Calculated properties

With DFT (r2SCAN), we obtain for the (111) surface of ScAu2Al in Fm-3m a specific surface energy of 1.2 J m⁻². With DFT (r2SCAN), we obtain for SrTiInSi2 in Cmc21 a magnetic moment of 0.0 Bohr magnetons per atom. With hybrid DFT (HSE06), we obtain for Mg2Be2ON2 in R-3m a calculated minimum direct band gap of 5.48 eV. In experiments on KCaAl2F9 (C2221), the volume is 12.83 Å³/atom (diffraction). With DFT (r2SCAN), we obtain for KCaAl2F9 in C2221 a mean atomic volume of 13 Å3/atom. Calculations on SrCaSc2O5 in P4/mmm with DFT (r2SCAN) yield a magnetic moment of 0.0 Bohr magnetons per atom. With DFT (r2SCAN), we obtain for AgCuHgSiS4 in I-4 a ΔHf of -0.5 eV atom⁻¹. With band alignment in G0W0 (on r²SCAN's bands), we obtain for the (110) surface of TaNb2N5 in Cmcm (against: water) a G0W0 driving force for photocatalytic hydrogen evolution at pH 7 of -0.80 eV, an E(O2/H2O) − E_VBM (G0W0, pH 7) of 1.15 eV and a G0W0 limiting driving force for water splitting at pH 7 of -0.80 eV. With r²SCAN+rVV10, we obtain for Na2MgF4 in I4/mmm a bulk modulus K of 64 GPa. With r²SCAN+rVV10, we obtain for a (102) slab of silver selenite (Ag2SeO3) in P21/c a specific surface energy of 0.6 J m⁻². Calculations on ReTeS in F-43m with r²SCAN+rVV10 yield a ΔHf of -0.4 eV atom⁻¹. Calculations on Cr4TcMn5H10 in P4/mmm with DFT (r2SCAN) yield a calculated band gap of 0.0 eV. Calculations on BaPd3Si5 in C2/m with DFT (r2SCAN) yield a ΔHf of -0.5 eV atom⁻¹. With r²SCAN+rVV10, we obtain for CuSn2O3 in P21/m a ΔHf of -1.4 eV atom⁻¹. With DFT (r2SCAN), we obtain for CsInO2 in I-42d a bulk modulus K of 49 GPa. With DFT (r2SCAN), we obtain for Zr6NS5O21F15 in P1 a magnetic moment of 0.0 Bohr magnetons per atom. Calculations on MgBe8P6 in R-3m with DFT (r2SCAN) yield a ΔHf of -0.3 eV atom⁻¹. With r²SCAN+rVV10, we obtain for Ca5Bi6NiO12Cl6 in Pm a calculated density of 5.56 g cm⁻³, a formation energy with respect to competing phases of 54 meV per atom and an E_coh per atom of 4.53 eV atom⁻¹. With r²SCAN+U, we obtain for Ni2IrO5 in C2/c a mean atomic volume of 10 Å3/atom. With HSE06, with r²SCAN's spin-orbit correction, we obtain for TaOI2Br in Cm (light: lamp, lifetime: 1, gap: HSE06, bands: semilocal) a calculated absorber band gap in the cell of 1.88 eV. With DFT (r2SCAN), we obtain for MnPdAs in Pnma a ΔHf of -0.4 eV atom⁻¹. Calculations on Ga2B in P1 with DFT (r2SCAN) yield a calculated density of 5.26 g cm⁻³, a formation energy with respect to competing phases of 73 meV per atom, an E_coh per atom of 3.88 eV atom⁻¹ and a DOS(EF) of 0.18 per eV per atom. Calculations on the (210) surface of Cs2KScF6 in Fm-3m with DFT (r2SCAN) yield a specific surface energy of 0.4 J m⁻². Calculations on TiGa3Si2 in Pmma with DFT (r2SCAN) yield a mean atomic volume of 17 Å3/atom. With DFT (r2SCAN), we obtain for Nb2MoO6 in P21/c a largest atomic magnetic moment of 1.03 μB, a μ_0M_s of 0.00 T and an energy by which FM order is favored over the best competing order of -53.7 meV per magnetic atom.